Compound & Space group & System & Theory & Remark & Result & expt. \\
\hline
rock-salt CaO & Fm-3m & -1.6% uniaxial strain along [111] & DFT-PBEsol & - & calculated smallest direct gap 3.859 eV & unstrained CaO (NaCl type, Fm-3m): smallest direct gap 6.88 eV (single crystal, 2 K, direct gap at X point) \\
intermetallic RbNa₅ & P3̄m1, No. 164 & - & MACE-MPA-0 (machine-learned potential) & - & highest phonon frequency at q = 0 for the cell used in the calculation 99.76 cm^-1; alloy formation energy referenced to the Im3̄m phases of rubidium and sodium 31.47 meV atom⁻¹ & - \\
calcium zinc nitride Ca₂ZnN₂ & I4/mmm, No. 139 & under biaxial strain of +1.6% in the (001) plane & DFT-PBE & - & electron effective mass 1.31 m0 & - \\
intermetallic NbTaMo₂ & Cmmm, No. 65 & - & AM05 & - & DOS near E_F (about ±0.2 eV) 0.661 states/eV per atom; average Fermi velocity 6.326 10⁵ m/s & - \\
2H-zinc monosulfide & - & +2.4% [0001] uniaxial strain, lateral dimensions fixed & SevenNet-0 (machine-learned potential) & - & strain-induced change in total energy 4.294 meV atom⁻¹; σ (uniaxial, tension positive) 2.806 GPa & - \\
AlBP₂ & R3m, No. 160 & +1% strain applied along the [112̄0] axis & DFT (LDA) & - & cell volume per atom 15.8 Å3/atom & - \\
rhombohedral lanthanum aluminium oxide & R3̄c, No. 167 & 3 GPa & PET-OMAD-S (machine-learned potential) & - & cell volume per atom 10.8 Å3/atom & LaAlO3 (R-3c) at ambient pressure: volume 11.05 Å³/atom (diffraction) \\
galena (lead monosulfide) & - & - & DFT-PBEsol & - & mean κ_lat (T = 300 K) 2.100 W/(m K); isotropic average of the lattice thermal conductivity tensor at 300 K in the absence of isotopic disorder 2.103 W/(m K) & thermal conductivity 3 W/(m K) (300 K, less the electrons' part, quoted experimental lattice conductivity) \\
calcium disilicide (CaSi₂) & I4/mmm, No. 139 & - & PBE+D3(BJ) & - & cell volume per atom 22.0 Å3/atom & CaSi2 (P-3m1): volume 22.25 Å³/atom (diffraction) \\
intermetallic AuPd₂Sn & P6̄m2, No. 187 & - & DFT-r2SCAN & - & E_f -0.21 eV per atom & - \\
zinc blende aluminum monophosphide & F4̄3m, No. 216 & +2% strain applied along the [111] axis & GW (G0W0 from PBE) & - & calculated bandgap energy 2.27 eV & unstrained AlP (cubic, F-43m): band gap 2.42 eV \\
intermetallic FeAg₃ & Pm3̄m, No. 221 & - & PW91 & not the ground state; doubtful: it includes the strain energy of another functional's geometry & E_f 0.38 eV per atom & - \\